orthorhombic La₄Pt₂CuAg₅ (space group Fmm2) | PET-OMat-S (machine-learned potential) | average volume per atom: 24 Å3/atom
rhombohedral MgLa₂FeSe₆ (space group R-3) | r²SCAN (remark: doubtful) | average volume per atom: 25 Å3/atom
hexagonal TiPdSi (space group P6₃mc) | PBEsol | average volume per atom: 15 Å3/atom
alpha-antimony tritelluride | MACE-MPA-0+D3(BJ) (machine-learned potential) | average volume per atom: 32 Å3/atom [experimental value: volume 31.24 Å³/atom (diffraction)]
SrAgO2 (space group C2/m), +2.4% uniaxial strain along [001] | PET-MAD-S 1.6 (machine-learned potential) | average volume per atom: 16 Å3/atom
monoclinic In₃GaSb₄Se₄ (space group Cm) | r2SCAN+D3(BJ) | average volume per atom: 32 Å3/atom
monoclinic NiBi₂ (space group C2/m), uniaxially strained by +1.6% along [001] | PET-OMat-S (machine-learned potential) | average volume per atom: 24 Å3/atom
orthorhombic PtCuPS₂ (space group Cmc2₁) | r2SCAN+SOC | average volume per atom: 17 Å3/atom
fcc elemental silver | MEAM (force field) | average volume per atom: 17 Å3/atom [experimental value: volume 17.05 Å³/atom (293 K, diffraction)]
triclinic Na₃LuBrCl₅ (space group P1) | PBEsol | average volume per atom: 26 Å3/atom
Sc4O4I3Br (space group Cm) | r2SCAN+D3(BJ)-ATM | average volume per atom: 22 Å3/atom
monoclinic ditin trioxide (space group P2₁/c) | r²SCAN | average volume per atom: 14 Å3/atom
Nb2Se3Te (space group P-6m2) | rVV10 | average volume per atom: 24 Å3/atom
RbRhS2 (space group P-3m1) | r2SCAN+D3(BJ)-ATM | average volume per atom: 21 Å3/atom
rhombohedral ScInC (space group R-3m) | r²SCAN (remark: doubtful: the cells may differ in a second way, such as a distortion that only some of them made, so their differences needn't come from the stated change) | average volume per atom: 17 Å3/atom
trigonal Mg₂Cd₂S₃Se (space group P3m1) | r²SCAN | average volume per atom: 25 Å3/atom
tetragonal TiMnAlGa (space group I4/mmm) | r²SCAN (remark: doubtful) | average volume per atom: 15 Å3/atom
MgAg2SnSe4 (space group I-42m), +1% biaxial strain in the (100) plane | HSE06 | average volume per atom: 28 Å3/atom
RbCsO (space group F-43m) | LAK | average volume per atom: 29 Å3/atom
orthorhombic TiSi₂C₃ (space group Pmm2) | MS-B86bl | average volume per atom: 11 Å3/atom
galena (lead sulphide) | WC | average volume per atom: 26 Å3/atom [experimental value: volume 25.91 Å³/atom (150 K, diffraction)]
monoclinic W₂SiGe (space group P2/m) | N12 | average volume per atom: 15 Å3/atom
cubic Zr₃VO (space group Pm-3m) | PBEsol | average volume per atom: 17 Å3/atom
orthorhombic TiNbNi (space group Ima2) | vdW-DF3-opt2 | average volume per atom: 15 Å3/atom
full-Heusler MnFe₂Si, -0.8% (110) biaxial strain | HSE06 (remark: doubtful) | average volume per atom: 13 Å3/atom [experimental value: unstrained MnFe2Si (Fm-3m): volume 10.92 Å³/atom (diffraction)]
tetragonal ZnCu₄S₄Te (space group I-4) | mBEEF | average volume per atom: 19 Å3/atom
rhombohedral ZrTi₂Se₆ (space group R-3) | r2SCAN+D3(BJ) | average volume per atom: 23 Å3/atom
kotulskite (palladium monotelluride) (space group P6₃/mmc), uniaxially strained by -1.2% along [1-100] | PBEsol | average volume per atom: 21 Å3/atom [experimental value: unstrained PdTe (P63/mmc): volume 21.17 Å³/atom (diffraction)]
trigonal In₄Ga₂P₃As₃ (space group P3m1), pressure: 4 GPa | r²SCAN | average volume per atom: 24 Å3/atom
scheelite-type bismuth(III) arsenate | r2SCANh | average volume per atom: 13 Å3/atom [experimental value: volume 12.58 Å³/atom (diffraction)]
orthorhombic Pb₆SSe₃Te₂ (space group Pmm2) | r²SCAN | average volume per atom: 31 Å3/atom
trigonal Au₉CdIn₂ (space group P-3m1) | HISS | average volume per atom: 18 Å3/atom